When Zr4PtCu (I422, No. 97) is calculated with r²SCAN, the lattice parameter a is 6.682 Å, the lattice parameter c is 5.280 Å, the ρ is 8.785 g/cm³ and the mean nearest-neighbour distance is 2.773 Å. When NaAg3ZrSe4 (P-43m, No. 215) (+1% biaxial strain in the (111) plane) is calculated with r²SCAN, the E_strained − E_unstrained is 0.570 meV atom⁻¹ and the direction-averaged in-plane stress σ_ip (positive for tension) is 0.328 GPa. When Zr6Ni2ON (C2/m, No. 12) is calculated with r2SCAN+rVV10, the atomic volume is 16 Å^3/atom. When Na3Ag3Sb2 (R-3m, No. 166) (-1% uniaxial strain along [0001]) is calculated with r²SCAN, the E_strained − E_unstrained is 0.332 meV atom⁻¹ and the uniaxial stress (tension positive) is -0.414 GPa. When MgIr2Al3 (P4/mmm) is calculated with PBEsol, the wavenumber of the lowest-lying optical phonon at the Brillouin zone centre (negative if imaginary) is 68.35 cm-1. When Cs3RbAu2Sb2 (Pm) is calculated with EV93, the directional harmonic mean hole mass ⟨1/m_h*⟩⁻¹ is 1.427 m_e. When VTa2Mo (P4/mmm, No. 123) is calculated with PBEsol, the atomic volume is 16 Å^3/atom. When Mg3BN3 (P63/mmc) is calculated with HSE06, the calculated band gap E_g is 2.6 eV. When LaPd2Pt2Ag (Imm2, No. 44) is calculated with HSEsol, the DOS within ~0.2 eV of E_F is 0.568 states/eV per atom. When YIn (Cmcm, No. 63) is calculated with PBEsol, the DOS within ~0.2 eV of E_F is 1.093 states/eV per atom and the average Fermi velocity is 2.971 10⁵ m/s. We ran RPA@r2SCAN on Sc2AsN (P4/mmm, No. 123) (remark: doubtful: it includes the strain energy of another functional's geometry) and found that its formation energy per atom is -1.2 eV/atom. When NbPt2 (P6/mmm, No. 191) (at 12 GPa) is calculated with r²SCAN, the DOS within ~0.2 eV of E_F is 1.104 states/eV per atom and the average Fermi velocity is 4.567 10⁵ m/s. When ordered Cd0.8Mg0.2Te (R3m, No. 160) is calculated with PBEsol, the directional harmonic mean hole mass ⟨1/m_h*⟩⁻¹ is 0.194 m_e, the G_VRH is 13.58 GPa, the E_Hill is 36.62 GPa, the c11 is 62.41 GPa and the c12 is 31.34 GPa. When TiPtPd (P4/nmm, No. 129) is calculated with HSE06, the DOS within ~0.2 eV of E_F is 0.402 states/eV per atom. When SnPbGe2Si8 (P1, No. 1) is calculated with HISS, the atomic volume is 23 Å^3/atom. As measured, SbSeBr (SbSI type, Pnma) has a band gap of 1.84 eV. When SbSeBr (P21/m, No. 11) is calculated with B3LYP, the calculated band gap E_g is 2.0 eV. When Mg3STe2 (P-3m1, No. 164) (+2% biaxial strain in the (10-10) plane) is calculated with HSE06, the calculated lowest direct bandgap is 1.764 eV, the E_strained − E_unstrained is 6.346 meV atom⁻¹ and the direction-averaged in-plane stress σ_ip (positive for tension) is 2.132 GPa. In the lab, SnC2N2S2 (P-1) shows an optical gap of 3.37 eV (powder, diffuse reflectance). We ran DD-r2SCANH+SOC on SnC2N2S2 (P-1) and found that its calculated band gap E_g is 3.8 eV. We ran PBEsol on Cs2PbCl2At2 (I4/mmm, No. 139) (+1% uniaxial strain along [110]) and found that its atomic volume is 44 Å^3/atom. When Rb2ZnSiTe4 (I-42m, No. 121) is calculated with HSE06, the wavenumber of the lowest-lying optical phonon at the Brillouin zone centre (negative if imaginary) is 41.87 cm-1. We ran r²SCAN on Ta3P5 (Cmcm, No. 63) (remark: without LO-TO splitting) and found that its maximum zone-center phonon frequency (no LO-TO splitting) is 417 cm-1. We ran r2SCAN+SOC on IrAg3 (Cmmm, No. 65) and found that its DOS within ~0.2 eV of E_F is 0.613 states/eV per atom and its average Fermi velocity is 3.908 10⁵ m/s. We ran r²SCAN on PtNiGe2Si2 (R-3m, No. 166) and found that its atomic volume is 16 Å^3/atom. We ran HSE06 on Si3GeSn2 (I-4m2, No. 119) and found that its calculated band gap E_g is 0.9 eV.